Formula, Space group, Case, Method, Result, measured
ZrNb5N6, R32, +3% biaxial strain in the (10-10) plane, optB88-vdW, theoretical E_gap 0.00 eV, -
Fe2Co3Au3, Pmmm, -, PBE, average volume per atom 13.9 A^3/atom, -
delta′-dititanium nitride, I4_1/amd, +1% (100) biaxial strain, PET-MAD-S 1.6 (machine-learned potential), total energy per atom referenced to zero strain 2.781 meV/atom; mean biaxial stress (tension positive) 3.542 GPa, -
FeCoPtNi, Pmmm, "+1.6% biaxial strain parallel to (010), zero out-of-plane strain", revTPSS, magnetization M 1.43 μB/atom, "unstrained Fe0.25Co0.25Ni0.25Pt0.25 (alloy, Fm-3m): saturation moment per atom = 1.464 μB (magnetization isotherm at 50 K)"